{"compound": "potassium copper vanadium sulfide KCu2VS4", "space_group": "Ama2, No. 40", "method": "r²SCAN+rVV10", "mean atomic volume [Å^3/atom]": 21.4}
{"compound": "silver palladium chloride Ag2PdCl5", "space_group": "P-1, No. 2", "method": "r2SCAN", "ρ [g/cm3]": 4.22, "E_hull (compound itself excluded from the hull) [meV per atom]": 15, "crystal binding energy relative to isolated atoms [eV/atom]": 2.67}
{"compound": "BaCuGe", "space_group": "P63/mmc", "method": "PBE", "ΔE_f [eV/atom]": -0.37}
{"compound": "Be1 Mg2 O6 Te1", "space_group": "Pnma, No. 62", "method": "r2SCAN", "theoretical bandgap energy [eV]": 3.52}
{"compound": "B1 Re1 Si2 W4", "space_group": "I4/mcm, No. 140", "method": "r2SCAN", "ΔE_f [eV/atom]": -0.14}
{"compound": "half-Heusler lithium magnesium nitride", "method": "HSE06", "theoretical minimum direct band gap [eV]": 3.65, "experimental value": "LiMgN (alloy, Fm-3m): band gap 3.3 eV"}
{"compound": "iron indium chromium sulfide Fe2InCrS6", "space_group": "P-1, No. 2", "method": "r2SCAN", "ΔE_f [eV/atom]": -0.66}
{"compound": "Li2BeSiO4", "space_group": "I-42m", "method": "r2SCAN", "ρ [g/cm3]": 2.78, "E_hull (compound itself excluded from the hull) [meV per atom]": 83, "crystal binding energy relative to isolated atoms [eV/atom]": 5.62, "experimental value": "Li2BeSiO4 (liberite, Pc): density 2.69 g/cm³ (from X-ray cell)"}
{"compound": "Mn2Be intermetallic", "space_group": "I4/mcm, No. 140", "method": "r2SCAN", "theoretical bandgap energy [eV]": 0.00}
{"compound": "niobium iridium tin antimonide NbIr2Sn2Sb", "space_group": "P3m1, No. 156", "method": "r2SCAN", "mean atomic volume [Å^3/atom]": 20.8}
{"compound": "cesium manganese oxide Cs3MnO4", "space_group": "P21/m, No. 11", "method": "r²SCAN+U", "remark": "the magnetic order is undecided", "maximum on-site magnetic moment [μB]": 1.56, "net magnetization [T]": 0.00, "E(lowest non-FM order) − E(FM) [meV per magnetic atom]": 0.0}
{"compound": "GeO2 (germania)", "space_group": "P63mc, No. 186", "method": "HSE06", "theoretical minimum direct band gap [eV]": 5.87, "experimental value": "GeO2 (rutile, P42/mnm): band gap 4.68 eV"}
{"compound": "KMgVO4 (potassium magnesium vanadate)", "space_group": "I-4, No. 82", "method": "r2SCAN", "ρ [g/cm3]": 2.44, "crystal binding energy relative to isolated atoms [eV/atom]": 5.30}
{"compound": "CuMnFeSe3", "space_group": "C222", "method": "r2SCAN", "magnetization M [μ_B/atom]": 0.00}
{"compound": "Na2 O6 Te1 Ti1", "space_group": "R3, No. 146", "method": "r²SCAN+rVV10", "magnetization M [μ_B/atom]": 0.00}
{"compound": "KAgF4 (potassium tetrafluoroargentate(III))", "space_group": "I4/mcm, No. 140", "method": "HSE06", "theoretical minimum direct band gap [eV]": 4.17, "ρ [g/cm3]": 3.55, "experimental value": "density 3.81 g/cm³ (KBrF4 type, powder, X-ray density)"}
{"compound": "B2 Ca1 Cd1 O5", "space_group": "P21/c, No. 14", "method": "r²SCANh", "theoretical bandgap energy [eV]": 4.76}
{"compound": "FeCoIr2 intermetallic", "space_group": "Pmm2, No. 25", "method": "r2SCAN", "ρ [g/cm3]": 15.93, "E_hull (compound itself excluded from the hull) [meV per atom]": 53, "crystal binding energy relative to isolated atoms [eV/atom]": 5.98, "electronic density of states at the Fermi level N(E_F) [per eV per atom]": 0.66}
{"compound": "BaH(BH4)", "space_group": "Pmmn", "method": "r2SCAN", "magnetization M [μ_B/atom]": 0.00}
{"compound": "iron nickel hydride Fe4Ni3H3", "space_group": "R3, No. 146", "method": "r2SCAN", "ΔE_f [eV/atom]": 0.03}
{"compound": "LuScCd", "space_group": "P63/mmc", "method": "r2SCAN", "ΔE_f [eV/atom]": -0.21}
{"compound": "matlockite-type bismuth oxide iodide", "method": "HSE06+D3", "ΔE_f [eV/atom]": -1.00}
{"compound": "O6 Ra2 Sr1", "space_group": "Immm, No. 71", "method": "HSE06", "theoretical bandgap energy [eV]": 4.07}
{"compound": "Li7Mn2O9", "space_group": "Cm", "method": "r²SCAN+U", "ρ [g/cm3]": 3.43, "E_hull (compound itself excluded from the hull) [meV per atom]": 138, "electronic density of states at the Fermi level N(E_F) [per eV per atom]": 0.32}